Relaxed structures from a DFT study of Er on Nb's site in Nb2O5 (C2/c)

They can include metastable forms and reference structures, such as a clean host or a free molecule. Learned potentials proposed many of the starting structures, and made any amorphous part.

A periodic cell (ErNb19O50, charge -2), relaxed in r2SCAN with forces of up to 0.20 eV/Å left:
70
Lattice="6.3972 -7.3394 0.0298 -7.8231 -2.4465 5.3619 -4.9713 -7.3394 -5.4214" pbc="T T T"
Nb -0.702 -13.515 -4.056
Nb -3.538 -11.073 -4.055
O -5.518 -7.074 -4.074
Er -3.595 -6.189 -4.035
O -1.78 -15.04 -3.378
O -1.72 -10.157 -3.421
O 2.042 -11.836 -2.865
O -4.242 -9.483 -2.911
O -7.088 -10.036 -2.554
O -0.677 -12.518 -2.498
O -0.724 -7.603 -2.522
O -3.212 -11.841 -2.04
O 3.17 -9.395 -1.992
O -3.231 -6.984 -1.915
Nb -4.333 -13.498 -1.367
O -6.058 -12.596 -1.44
Nb -1.46 -11.027 -1.37
Nb -7.821 -8.497 -1.382
Nb -4.246 -8.534 -1.352
Nb 2.139 -6.066 -1.356
Nb 2.099 -10.923 -1.334
O 0.321 -10.206 -1.334
O -6.028 -7.791 -1.338
Nb -1.444 -6.057 -1.335
O 0.359 -5.351 -1.329
O -8.809 -11.912 -0.783
O -2.413 -14.291 -0.699
O -2.442 -9.425 -0.689
O 3.932 -6.973 -0.692
O -2.461 -4.521 -0.695
O -4.993 -14.927 -0.447
O -4.961 -10.069 -0.199
O 1.435 -7.655 -0.233
O -4.974 -5.158 -0.203
O 1.429 -2.752 -0.182
O -7.787 -9.499 0.14
O -7.78 -14.42 0.157
O -1.402 -11.933 0.202
O -1.401 -7.056 0.197
O -1.434 -2.187 0.162
O -10.242 -10.277 0.547
O -3.945 -12.593 0.672
O -3.945 -7.702 0.701
O 2.421 -5.263 0.668
O -3.943 -2.792 0.71
O -6.749 -11.782 1.27
Nb -4.986 -11.071 1.333
Nb -8.568 -11.039 1.307
Nb -2.135 -8.626 1.325
O -6.753 -6.881 1.33
Nb -8.551 -6.159 1.323
Nb -4.977 -6.149 1.329
O -0.367 -4.416 1.33
O -0.35 -9.337 1.38
Nb 1.424 -8.558 1.355
Nb -2.161 -3.709 1.355
O -3.16 -10.143 2.002
O -9.497 -7.657 2.026
O -3.153 -5.265 1.984
O 0.722 -6.982 2.399
O -5.698 -9.507 2.47
O -5.659 -4.641 2.507
O -8.516 -5.127 2.839
O -2.125 -7.617 2.853
O -4.645 -6.991 3.364
O -4.654 -2.08 3.368
Nb -2.842 -10.956 4.048
Nb -2.814 -6.089 4.034
O -1.052 -10.23 4.074
Nb -5.663 -3.616 4.051

A periodic cell (ErNb19O50), relaxed in r2SCAN with forces of up to 0.56 eV/Å left:
70
Lattice="6.3972 -7.3394 0.0298 -7.8231 -2.4465 5.3619 -4.9713 -7.3394 -5.4214" pbc="T T T"
Nb -0.766 -13.503 -4.069
Nb -3.525 -11.037 -4.072
O -5.627 -7.15 -4.117
Er -3.701 -6.396 -4.101
O -1.82 -15.043 -3.355
O -1.701 -10.152 -3.412
O 2.863 -11.812 -2.916
O -4.227 -9.476 -2.913
O -0.781 -7.495 -2.627
O -0.631 -12.554 -2.494
O -7.103 -10.023 -2.544
O -3.152 -11.864 -2.028
O 3.165 -9.353 -1.955
O -3.252 -7.003 -1.911
O 0.449 -10.372 -1.517
O -6.083 -12.6 -1.434
Nb -1.473 -11.007 -1.447
Nb -7.823 -8.477 -1.388
Nb 2.085 -6.048 -1.362
O 0.291 -5.359 -1.391
Nb -4.371 -13.489 -1.287
Nb -4.267 -8.557 -1.329
O -6.03 -7.786 -1.337
Nb -1.486 -6.127 -1.266
Nb 2.219 -10.854 -1.145
O -8.82 -11.927 -0.791
O -2.388 -9.43 -0.706
O 3.889 -6.969 -0.703
O -2.445 -14.311 -0.631
O -2.431 -4.559 -0.584
O -5.029 -14.914 -0.387
O -4.95 -5.228 -0.276
O -4.943 -10.078 -0.188
O 1.397 -7.647 -0.227
O 1.419 -2.77 -0.213
O -7.762 -9.52 0.114
O -7.785 -14.423 0.177
O -1.355 -11.866 0.221
O -1.452 -2.219 0.182
O -1.367 -7.089 0.25
O -10.227 -10.302 0.503
O -3.925 -12.535 0.63
O -3.962 -2.808 0.647
O -3.934 -7.731 0.706
O 2.395 -5.263 0.657
O -6.738 -11.818 1.282
Nb -8.539 -11.027 1.25
O -6.81 -6.887 1.32
Nb -4.985 -6.175 1.293
Nb -8.496 -5.957 1.257
Nb -5.007 -11.043 1.372
O -0.347 -9.376 1.381
Nb -2.14 -8.672 1.358
Nb 1.366 -8.469 1.404
O -0.332 -4.44 1.39
Nb -2.104 -3.749 1.403
O -3.16 -10.16 2.037
O -3.18 -5.277 1.982
O -9.95 -7.377 2.188
O 0.679 -6.974 2.437
O -5.674 -4.653 2.439
O -5.729 -9.494 2.456
O -2.126 -7.643 2.871
O -8.516 -5.088 2.855
O -4.659 -2.091 3.349
O -4.671 -6.998 3.355
Nb -2.836 -6.125 4.029
Nb -5.644 -3.644 3.989
Nb -2.828 -10.92 4.115
O -1.025 -10.224 4.122

A periodic cell (ErNb19O50), relaxed in r2SCAN with forces of up to 0.52 eV/Å left:
70
Lattice="6.3972 -7.3394 0.0298 -7.8231 -2.4465 5.3619 -4.9713 -7.3394 -5.4214" pbc="T T T"
Nb -3.528 -11.014 -4.102
Nb -0.72 -13.533 -4.009
O -5.519 -7.055 -4.033
Er -3.582 -6.186 -4.008
O -1.744 -10.165 -3.396
O -1.818 -15.031 -3.302
O 2.034 -11.8 -2.903
O -4.263 -9.484 -2.904
O -0.703 -12.485 -2.482
O -7.058 -10.157 -2.532
O -0.73 -7.618 -2.512
O -3.23 -11.818 -2.051
O 3.19 -9.404 -1.964
O -3.256 -6.978 -1.953
Nb -4.338 -13.263 -1.52
Nb -7.735 -8.725 -1.497
O -6.113 -12.692 -1.35
Nb -1.387 -10.961 -1.36
Nb -1.429 -6.113 -1.351
Nb 2.135 -10.946 -1.34
O 0.355 -10.178 -1.275
Nb -4.262 -8.53 -1.347
O -6.076 -7.786 -1.336
Nb 2.1 -6.095 -1.319
O 0.339 -5.342 -1.299
O -8.848 -11.944 -0.759
O -2.465 -9.431 -0.695
O -2.461 -4.529 -0.675
O -2.725 -14.493 -0.594
O 3.91 -6.966 -0.637
O -4.129 -14.973 -0.42
O -4.987 -10.073 -0.195
O 1.423 -7.638 -0.177
O -4.981 -5.167 -0.216
O 1.366 -2.763 -0.243
O -1.472 -12.023 0.128
O -7.815 -9.524 0.139
O -7.73 -14.463 0.185
O -1.434 -7.063 0.208
O -1.43 -2.191 0.203
O -10.275 -10.303 0.553
O -3.973 -12.592 0.669
O -3.968 -7.71 0.703
O 2.428 -5.222 0.688
O -3.935 -2.797 0.727
O -6.768 -11.775 1.289
Nb -5.001 -11.062 1.347
Nb -8.578 -11.04 1.295
O -6.814 -6.868 1.294
Nb -5.032 -6.162 1.312
Nb -2.147 -3.826 1.274
O -0.38 -9.351 1.372
Nb -2.171 -8.623 1.353
Nb 1.401 -8.622 1.37
Nb -8.591 -6.099 1.415
O -0.35 -4.454 1.412
O -3.178 -10.144 2.029
O -3.159 -5.295 1.976
O -9.516 -7.627 2.086
O 0.645 -6.989 2.429
O -5.721 -9.521 2.504
O -5.673 -4.65 2.496
O -2.116 -7.644 2.897
O -8.477 -5.086 2.911
O -4.656 -2.123 3.33
O -4.67 -7.011 3.367
Nb -5.7 -3.622 4.04
Nb -2.853 -10.926 4.111
O -1.054 -10.162 4.122
Nb -2.923 -6.161 4.062

A periodic cell (ErNb47O120, charge -2), relaxed in r2SCAN:
168
Lattice="-12.7944 0 -0.0595 -3.5454 7.3394 -10.813 -3.5454 -7.3394 -10.813" pbc="T T T"
O -7.665 0.284 -20.268
O -10.332 -0.358 -19.605
O -12.837 0.262 -19.13
O -15.655 -0.282 -18.771
O -11.765 -2.095 -18.264
O -18.164 0.349 -18.174
Nb -9.959 -1.169 -17.609
Nb -6.382 -1.197 -17.559
O -8.17 -0.469 -17.558
Nb -12.789 1.249 -17.596
Nb -16.36 1.275 -17.599
O -14.566 1.984 -17.565
O -17.366 -2.098 -16.953
O -10.969 0.369 -16.944
O -17.375 2.823 -16.95
O -7.096 -2.743 -16.414
O -13.475 -0.288 -16.417
O -7.09 2.17 -16.404
O -9.961 -2.176 -16.077
O -16.341 0.278 -16.059
O -9.948 2.725 -16.044
O -12.466 -2.835 -15.58
O -12.462 2.083 -15.552
O -6.077 -0.378 -15.505
O -8.867 -4.452 -14.9
Nb -10.652 -3.714 -14.904
Nb -7.087 -3.719 -14.87
O -15.276 -2.001 -14.928
Nb -17.056 -1.266 -14.915
Nb -13.481 -1.306 -14.885
O -8.872 0.456 -14.897
Nb -10.669 1.176 -14.893
Nb -7.092 1.177 -14.875
O -15.281 2.904 -14.9
Nb -17.065 3.639 -14.9
Nb -13.494 3.633 -14.904
O -11.679 -0.362 -14.27
O -11.662 4.504 -14.253
O -5.291 -2.812 -14.21
O -5.282 2.085 -14.201
O -14.146 -4.546 -13.872
O -7.815 -2.176 -13.722
O -14.218 0.273 -13.747
O -7.798 2.731 -13.718
O -14.169 5.153 -13.742
O -17.054 -5.159 -13.394
O -10.633 -2.746 -13.368
O -17.057 -0.283 -13.378
O -17.045 4.629 -13.369
O -10.64 2.144 -13.349
O -13.146 -2.06 -12.894
O -13.167 2.787 -12.865
O -6.783 -4.528 -12.836
O -6.792 0.362 -12.831
O -6.777 5.267 -12.824
O -16.02 -2.828 -12.268
Nb -11.385 -6.066 -12.199
Nb -7.824 -6.058 -12.186
O -9.599 -5.332 -12.221
Nb -14.295 -3.743 -12.203
Nb -4.975 -3.609 -12.157
Nb -11.445 -1.225 -12.201
Nb -7.854 -1.174 -12.191
O -9.616 -0.471 -12.238
Nb -14.2 1.258 -12.218
Nb -4.984 1.255 -12.164
O -15.993 1.98 -12.212
Nb -11.357 3.687 -12.195
Nb -7.792 3.719 -12.183
O -9.574 4.431 -12.194
Nb -14.177 6.173 -12.2
Nb -4.972 6.181 -12.148
O -12.358 5.218 -11.598
O -12.373 -4.521 -11.549
O -6.014 -2.089 -11.511
O -12.404 0.364 -11.539
O -6 2.804 -11.514
O -14.956 -5.18 -11.312
O -14.923 4.567 -11.088
O -8.54 -2.709 -11.017
O -14.918 -0.282 -11.044
O -8.522 2.159 -11.034
O -8.537 7.066 -11.034
O -11.342 -7.05 -10.667
O -4.963 -4.618 -10.629
O -11.361 -2.153 -10.648
O -4.978 0.277 -10.628
O -11.362 2.714 -10.647
O -4.979 5.15 -10.646
O -13.8 6.829 -10.27
O -7.553 -5.242 -10.176
O -13.908 -2.823 -10.186
O -7.502 -0.364 -10.151
O -13.891 2.078 -10.162
O -7.498 4.53 -10.144
Er -14.974 -6.207 -9.484
Nb -5.708 -6.171 -9.478
O -10.315 -4.434 -9.492
Nb -12.112 -3.727 -9.493
Nb -8.537 -3.715 -9.488
O -3.914 -1.985 -9.474
Nb -14.912 -1.281 -9.519
Nb -5.705 -1.279 -9.48
O -10.3 0.447 -9.494
Nb -12.088 1.174 -9.502
Nb -8.52 1.18 -9.496
O -3.905 2.908 -9.454
Nb -14.907 3.633 -9.531
Nb -5.693 3.624 -9.473
O -10.308 5.338 -9.53
Nb -12.116 6.087 -9.505
Nb -8.543 6.075 -9.498
O -13.114 -0.366 -8.853
O -13.051 -5.229 -8.783
O -6.725 -2.81 -8.823
O -6.711 2.078 -8.829
O -13.098 4.503 -8.847
O -9.233 2.733 -8.357
O -2.939 -4.493 -8.299
O -9.248 -2.158 -8.325
O -2.842 0.277 -8.301
O -2.808 5.189 -8.31
O -12.084 -2.704 -7.971
O -12.083 2.147 -7.958
O -5.701 -5.161 -7.918
O -5.693 -0.286 -7.948
O -5.683 4.622 -7.948
O -14.603 -2.063 -7.469
O -8.207 0.363 -7.453
O -14.604 2.802 -7.466
O -8.238 -4.539 -7.45
Nb -6.392 -3.655 -6.783
Nb -2.844 -3.61 -6.755
Nb -12.792 -1.188 -6.8
Nb -9.217 -1.186 -6.785
O -11.011 -0.456 -6.782
Nb -6.401 1.253 -6.78
Nb -2.827 1.255 -6.765
O -4.614 1.98 -6.775
Nb -12.803 3.705 -6.81
Nb -9.229 3.701 -6.808
O -11.015 4.427 -6.807
O -4.639 -2.872 -6.718
O -7.438 -2.093 -6.132
O -13.817 0.362 -6.15
O -7.421 2.799 -6.147
O -9.938 2.127 -5.694
O -9.96 -2.729 -5.631
O -3.541 -0.281 -5.598
O -12.79 -2.166 -5.259
O -12.787 2.718 -5.274
O -6.389 0.269 -5.249
O -2.516 -2.791 -4.667
O -8.913 -0.363 -4.743
O -2.518 2.08 -4.714
O -5.331 -1.985 -4.061
Nb -7.133 -1.274 -4.079
Nb -3.555 -1.257 -4.053
O -11.723 0.458 -4.085
Nb -13.511 1.181 -4.105
Nb -9.945 1.214 -4.112
O -8.114 2.069 -3.455
O -1.733 -0.355 -3.377
O -4.263 0.288 -2.911
O -7.114 -0.292 -2.547
O -9.628 0.375 -2.072
O -12.426 -0.455 -1.38
O -2.482 0.367 -0.708

A periodic cell (ErNb47O120), relaxed in r2SCAN with forces of up to 0.18 eV/Å left:
168
Lattice="-12.7944 0 -0.0595 -3.5454 7.3394 -10.813 -3.5454 -7.3394 -10.813" pbc="T T T"
O -7.619 0.323 -20.302
O -10.312 -0.37 -19.611
O -12.816 0.285 -19.162
O -15.655 -0.267 -18.781
O -11.765 -2.091 -18.267
O -18.155 0.372 -18.224
Nb -9.948 -1.177 -17.605
Nb -6.371 -1.182 -17.576
O -8.164 -0.463 -17.569
Nb -16.331 1.284 -17.592
Nb -12.764 1.284 -17.637
O -14.548 2.005 -17.575
O -17.366 -2.084 -16.959
O -10.977 0.366 -16.956
O -17.369 2.829 -16.946
O -13.507 -0.277 -16.497
O -7.102 -2.728 -16.429
O -7.085 2.18 -16.425
O -9.956 -2.169 -16.066
O -16.328 0.274 -16.062
O -9.945 2.731 -16.076
O -12.471 -2.799 -15.575
O -12.461 2.078 -15.575
O -6.064 -0.361 -15.517
Nb -13.479 -1.231 -14.959
O -8.882 -4.43 -14.888
Nb -10.666 -3.704 -14.901
Nb -7.096 -3.695 -14.888
O -15.258 -1.987 -14.872
Nb -17.057 -1.261 -14.912
O -8.864 0.464 -14.904
Nb -10.651 1.191 -14.923
Nb -7.082 1.196 -14.89
O -15.286 2.9 -14.924
Nb -17.061 3.648 -14.904
Nb -13.5 3.619 -14.925
O -11.676 -0.359 -14.261
O -11.656 4.495 -14.282
O -5.292 -2.809 -14.21
O -5.276 2.097 -14.204
O -14.23 -4.532 -13.85
O -14.197 0.294 -13.77
O -7.806 -2.156 -13.721
O -7.79 2.731 -13.723
O -14.179 5.128 -13.748
O -17.03 -5.162 -13.36
O -10.651 -2.705 -13.378
O -17.05 -0.283 -13.375
O -10.631 2.147 -13.373
O -17.036 4.651 -13.372
O -13.156 -2.029 -12.911
O -13.155 2.786 -12.881
O -6.794 -4.528 -12.827
O -6.768 0.37 -12.837
O -6.768 5.275 -12.825
Nb -14.275 -3.472 -12.373
Nb -11.298 -6.307 -12.327
Nb -7.85 -6.074 -12.17
O -9.643 -5.323 -12.222
Nb -5.055 -3.656 -12.152
O -16.049 -2.881 -12.206
Nb -11.341 -1.15 -12.217
Nb -7.792 -1.165 -12.187
O -9.571 -0.418 -12.183
Nb -14.187 1.264 -12.225
Nb -4.967 1.269 -12.162
O -15.974 1.991 -12.223
Nb -11.347 3.678 -12.2
Nb -7.782 3.721 -12.187
O -9.567 4.427 -12.202
Nb -14.191 6.127 -12.197
Nb -4.957 6.182 -12.147
O -12.357 5.206 -11.602
O -12.657 -4.711 -11.465
O -6.012 -2.087 -11.501
O -12.389 0.356 -11.548
O -5.99 2.81 -11.513
O -14.042 -5.178 -11.274
O -14.911 -0.282 -11.06
O -14.931 4.556 -11.089
O -8.538 -2.694 -11.034
O -8.513 2.169 -11.027
O -8.546 7.067 -11.032
O -11.399 -2.236 -10.752
O -11.338 -7.082 -10.689
O -11.347 2.706 -10.656
O -4.917 -4.639 -10.625
O -4.969 0.286 -10.627
O -4.973 5.161 -10.643
O -13.8 6.822 -10.271
O -7.532 -5.226 -10.181
O -13.905 -2.799 -10.2
O -13.882 2.078 -10.169
O -7.486 -0.351 -10.141
O -7.492 4.533 -10.144
Er -14.913 -6.187 -9.465
Nb -5.701 -6.205 -9.484
O -10.333 -4.4 -9.525
Nb -8.542 -3.702 -9.509
O -3.905 -1.963 -9.463
Nb -14.908 -1.255 -9.516
Nb -5.693 -1.249 -9.458
O -10.3 0.439 -9.496
Nb -12.079 1.185 -9.489
Nb -8.519 1.186 -9.495
O -3.905 2.902 -9.452
Nb -14.912 3.618 -9.526
Nb -5.695 3.626 -9.469
O -10.308 5.335 -9.527
Nb -12.126 6.076 -9.498
Nb -8.548 6.061 -9.492
Nb -12.115 -3.652 -9.423
O -6.718 -2.795 -8.83
O -13.105 -0.356 -8.847
O -6.714 2.086 -8.815
O -13.101 4.501 -8.846
O -13.027 -5.182 -8.74
O -2.911 -4.456 -8.344
O -9.249 -2.144 -8.343
O -2.835 0.295 -8.294
O -9.242 2.726 -8.34
O -2.81 5.19 -8.313
O -5.681 -5.17 -7.932
O -12.028 -2.663 -7.915
O -5.679 -0.27 -7.921
O -12.076 2.157 -7.948
O -5.68 4.618 -7.94
O -8.224 -4.513 -7.477
O -14.577 -2.055 -7.465
O -14.607 2.813 -7.466
O -8.203 0.365 -7.444
Nb -6.356 -3.662 -6.83
Nb -2.821 -3.609 -6.774
Nb -9.241 -1.173 -6.803
Nb -12.805 -1.138 -6.769
O -11.012 -0.419 -6.778
Nb -6.409 1.27 -6.767
Nb -2.842 1.28 -6.762
O -4.626 2.004 -6.761
Nb -12.803 3.715 -6.805
Nb -9.237 3.71 -6.803
O -11.02 4.446 -6.797
O -4.62 -2.864 -6.738
O -7.42 -2.087 -6.139
O -13.828 0.396 -6.135
O -7.431 2.812 -6.122
O -9.94 2.155 -5.656
O -9.945 -2.719 -5.639
O -3.539 -0.265 -5.592
O -12.795 2.741 -5.259
O -12.79 -2.137 -5.246
O -6.389 0.275 -5.236
O -8.906 -0.358 -4.755
O -2.51 -2.777 -4.678
O -2.525 2.099 -4.703
Nb -7.096 -1.368 -4.197
O -5.313 -2.011 -4.084
Nb -3.524 -1.243 -4.053
O -11.733 0.469 -4.097
Nb -13.513 1.21 -4.097
Nb -9.941 1.178 -4.114
O -1.737 -0.335 -3.378
O -8.153 2.09 -3.41
O -4.285 0.29 -2.901
O -7.056 -0.386 -2.57
O -9.622 0.321 -2.122
O -12.407 -0.415 -1.365
O -2.49 0.372 -0.716

A periodic cell (ErNb19O50), relaxed in HSE06 with forces of up to 0.20 eV/Å left:
70
Lattice="6.3972 -7.3394 0.0298 -7.8231 -2.4465 5.3619 -4.9713 -7.3394 -5.4214" pbc="T T T"
Nb -3.52 -11.011 -4.083
O -5.562 -6.959 -4.054
Nb -0.769 -13.525 -4.023
Er -3.56 -6.196 -3.987
O -1.742 -10.139 -3.397
O -1.814 -15.026 -3.293
O 2.06 -11.812 -2.812
O -4.231 -9.485 -2.846
O -7.095 -10.139 -2.59
O -0.785 -7.592 -2.595
O -0.757 -12.473 -2.541
O -3.254 -11.83 -2.058
O 3.183 -9.421 -1.965
O -3.256 -7.013 -1.93
Nb -4.321 -13.278 -1.506
Nb -7.737 -8.746 -1.521
Nb -1.405 -10.977 -1.377
Nb -1.435 -6.115 -1.353
O -6.102 -12.801 -1.345
Nb 2.141 -10.933 -1.307
O 0.342 -10.271 -1.274
Nb -4.238 -8.555 -1.321
O -6.06 -7.896 -1.347
Nb 2.122 -6.107 -1.308
O 0.345 -5.452 -1.3
O -8.831 -11.978 -0.76
O -2.456 -9.459 -0.688
O -2.456 -4.551 -0.664
O -2.726 -14.494 -0.592
O 3.909 -6.995 -0.637
O -4.085 -14.937 -0.393
O 1.403 -2.751 -0.172
O -4.947 -10.064 -0.127
O 1.46 -7.627 -0.11
O -4.95 -5.151 -0.146
O -7.802 -14.468 0.125
O -1.504 -12.027 0.065
O -7.841 -9.552 0.063
O -1.457 -7.078 0.145
O -1.464 -2.192 0.135
O -10.248 -10.315 0.52
O -3.978 -12.564 0.686
O -3.968 -7.682 0.702
O 2.4 -5.199 0.685
O -3.944 -2.769 0.724
O -6.757 -11.684 1.301
Nb -8.587 -11.045 1.278
Nb -2.182 -8.616 1.342
O -6.802 -6.768 1.295
Nb -5.013 -6.151 1.326
Nb -2.164 -3.816 1.259
Nb -4.984 -11.056 1.365
O -0.378 -9.25 1.371
Nb 1.412 -8.607 1.389
Nb -8.592 -6.077 1.401
O -0.368 -4.354 1.386
O -3.168 -10.111 2.033
O -3.143 -5.261 1.974
O -9.477 -7.578 2.108
O 0.68 -6.984 2.478
O -5.688 -9.534 2.567
O -5.636 -4.677 2.558
O -2.156 -7.632 2.833
O -8.511 -5.062 2.847
O -4.673 -2.148 3.327
O -4.671 -7.039 3.368
Nb -2.938 -6.171 4.048
Nb -5.68 -3.639 4.044
Nb -2.866 -10.932 4.094
O -1.048 -10.269 4.119

A periodic cell (ErNb19O50, charge -2), relaxed in HSE06 with forces of up to 0.16 eV/Å left:
70
Lattice="6.3972 -7.3394 0.0298 -7.8231 -2.4465 5.3619 -4.9713 -7.3394 -5.4214" pbc="T T T"
Nb -0.749 -13.506 -4.068
O -5.572 -6.995 -4.074
Nb -3.531 -11.058 -4.042
Er -3.584 -6.198 -4.024
O -1.786 -15.026 -3.37
O -1.716 -10.128 -3.421
O 2.07 -11.84 -2.779
O -4.209 -9.488 -2.843
O -0.725 -12.492 -2.565
O -7.124 -10.029 -2.62
O -0.766 -7.591 -2.598
O -3.209 -11.848 -2.05
O 3.167 -9.415 -1.993
O -3.228 -7.021 -1.891
Nb -4.324 -13.5 -1.36
O -6.072 -12.689 -1.441
Nb -1.476 -11.025 -1.39
Nb -7.829 -8.509 -1.395
Nb 2.109 -10.917 -1.303
O 0.323 -10.295 -1.324
Nb -4.234 -8.546 -1.325
O -6.027 -7.895 -1.343
Nb -1.451 -6.068 -1.341
Nb 2.151 -6.078 -1.346
O 0.361 -5.457 -1.332
O -8.799 -11.947 -0.782
O -2.397 -14.325 -0.693
O -2.44 -9.446 -0.678
O 3.929 -7.003 -0.692
O -2.449 -4.551 -0.69
O -4.949 -14.892 -0.431
O 1.465 -7.64 -0.159
O -4.923 -10.056 -0.126
O -4.94 -5.14 -0.134
O 1.46 -2.741 -0.118
O -7.822 -14.438 0.086
O -1.439 -11.943 0.129
O -7.816 -9.518 0.07
O -1.43 -7.066 0.139
O -1.47 -2.193 0.095
O -10.213 -10.296 0.518
O -3.949 -12.569 0.674
O -3.948 -7.675 0.701
O 2.396 -5.229 0.657
O -3.945 -2.764 0.712
O -6.734 -11.688 1.281
Nb -8.571 -11.044 1.288
Nb -2.147 -8.614 1.315
O -6.746 -6.775 1.325
Nb -8.554 -6.139 1.309
Nb -4.961 -6.141 1.342
O -0.367 -4.312 1.336
Nb -2.171 -3.7 1.338
Nb -4.967 -11.065 1.35
O -0.356 -9.235 1.377
Nb 1.435 -8.549 1.376
O -3.148 -10.111 2.009
O -9.458 -7.614 2.04
O -3.147 -5.233 1.985
O -5.664 -9.524 2.534
O 0.757 -6.997 2.458
O -5.622 -4.66 2.564
O -2.16 -7.604 2.792
O -8.548 -5.102 2.773
O -4.657 -7.022 3.357
O -4.661 -2.113 3.368
Nb -2.855 -10.962 4.032
Nb -2.831 -6.1 4.017
O -1.046 -10.335 4.077
Nb -5.644 -3.636 4.055

A periodic cell (ErNb19O50, charge -1, net moment 1 μB), relaxed in HSE06 with forces of up to 0.18 eV/Å left:
70
Lattice="6.3972 -7.3394 0.0298 -7.8231 -2.4465 5.3619 -4.9713 -7.3394 -5.4214" pbc="T T T"
Nb -0.765 -13.507 -4.056
Nb -3.518 -11.013 -4.082
O -5.583 -6.99 -4.065
Er -3.585 -6.263 -3.943
O -1.799 -15.02 -3.361
O -1.718 -10.123 -3.417
O -4.202 -9.463 -2.85
O 2.065 -11.834 -2.799
O -0.75 -12.478 -2.557
O -7.141 -10.035 -2.599
O -0.778 -7.586 -2.601
O -3.223 -11.817 -2.051
O 3.179 -9.42 -1.993
O -3.236 -7.025 -1.856
Nb -4.217 -13.357 -1.463
O -6.025 -12.798 -1.377
Nb -1.397 -10.975 -1.379
Nb -7.824 -8.529 -1.409
Nb 2.158 -10.941 -1.308
O 0.363 -10.273 -1.297
Nb -4.239 -8.562 -1.305
O -6.046 -7.889 -1.344
Nb -1.428 -6.074 -1.329
Nb 2.156 -6.085 -1.342
O 0.368 -5.447 -1.323
O -8.792 -11.949 -0.787
O -2.547 -14.373 -0.698
O -2.436 -9.449 -0.682
O 3.926 -7 -0.679
O -2.44 -4.547 -0.681
O -4.938 -14.921 -0.432
O 1.465 -7.628 -0.152
O 1.447 -2.734 -0.162
O -4.93 -10.066 -0.131
O -4.929 -5.149 -0.144
O -7.815 -14.446 0.099
O -1.453 -11.968 0.091
O -7.82 -9.513 0.067
O -1.465 -2.192 0.102
O -1.425 -7.066 0.151
O -10.214 -10.294 0.5
O -3.949 -12.564 0.671
O -3.952 -7.682 0.711
O 2.398 -5.205 0.665
O -3.94 -2.763 0.713
O -6.738 -11.684 1.284
Nb -8.568 -11.038 1.279
Nb -2.154 -8.611 1.329
O -6.762 -6.768 1.296
Nb -8.58 -6.135 1.323
Nb -4.972 -6.143 1.336
Nb -2.162 -3.709 1.342
Nb -4.966 -11.07 1.356
O -0.356 -9.234 1.375
Nb 1.436 -8.576 1.36
O -0.354 -4.301 1.373
O -3.151 -10.113 2.011
O -3.127 -5.234 1.984
O -9.472 -7.616 2.056
O -5.666 -9.524 2.539
O 0.752 -6.967 2.452
O -5.616 -4.657 2.546
O -2.155 -7.615 2.811
O -8.544 -5.104 2.778
O -4.677 -2.102 3.349
O -4.649 -7.019 3.362
Nb -2.856 -10.956 4.041
Nb -2.855 -6.127 4.028
Nb -5.647 -3.621 4.027
O -1.047 -10.329 4.068

A periodic cell (ErNb19O50), relaxed in DD-RSH-CAM with forces of up to 0.22 eV/Å left:
70
Lattice="6.3972 -7.3394 0.0298 -7.8231 -2.4465 5.3619 -4.9713 -7.3394 -5.4214" pbc="T T T"
Nb -3.519 -11.005 -4.075
O -5.57 -6.916 -4.058
Nb -0.781 -13.519 -4.031
Er -3.548 -6.198 -3.977
O -1.742 -10.128 -3.396
O -1.812 -15.022 -3.285
O 2.076 -11.822 -2.782
O -4.216 -9.49 -2.83
O -0.779 -12.463 -2.563
O -7.112 -10.133 -2.609
O -0.808 -7.58 -2.625
O -3.262 -11.836 -2.065
O 3.182 -9.429 -1.968
O -3.255 -7.027 -1.927
Nb -4.314 -13.284 -1.496
Nb -7.739 -8.755 -1.53
Nb -1.411 -10.985 -1.386
O -6.055 -7.939 -1.351
Nb -1.438 -6.122 -1.358
O -6.098 -12.843 -1.341
Nb 2.143 -10.935 -1.295
O 0.338 -10.306 -1.274
Nb -4.23 -8.568 -1.313
Nb 2.128 -6.115 -1.298
O 0.346 -5.496 -1.301
O -8.827 -11.989 -0.757
O -2.454 -9.469 -0.683
O -2.454 -4.56 -0.656
O -2.72 -14.493 -0.585
O 3.909 -7.005 -0.632
O -4.067 -14.926 -0.38
O 1.418 -2.745 -0.152
O -4.929 -10.057 -0.105
O 1.477 -7.619 -0.085
O -4.935 -5.142 -0.125
O -1.521 -12.034 0.043
O -7.852 -9.565 0.038
O -7.832 -14.472 0.104
O -1.469 -7.085 0.126
O -1.478 -2.197 0.114
O -10.241 -10.316 0.505
O -3.982 -12.554 0.689
O -3.968 -7.672 0.697
O 2.39 -5.19 0.681
O -3.947 -2.759 0.719
O -6.753 -11.65 1.304
Nb -8.588 -11.043 1.267
Nb -2.186 -8.608 1.335
O -6.798 -6.729 1.296
Nb -5.007 -6.143 1.334
Nb -2.169 -3.809 1.251
Nb -4.979 -11.048 1.375
O -0.378 -9.212 1.372
Nb 1.415 -8.601 1.4
Nb -8.594 -6.068 1.393
O -0.372 -4.319 1.379
O -3.167 -10.098 2.038
O -3.138 -5.25 1.975
O -9.468 -7.56 2.117
O 0.697 -6.988 2.501
O -5.673 -9.542 2.59
O -5.619 -4.688 2.578
O -2.172 -7.623 2.812
O -8.526 -5.049 2.824
O -4.679 -2.157 3.324
O -4.672 -7.05 3.366
Nb -2.945 -6.177 4.039
Nb -5.676 -3.647 4.049
Nb -2.872 -10.938 4.086
O -1.049 -10.308 4.117
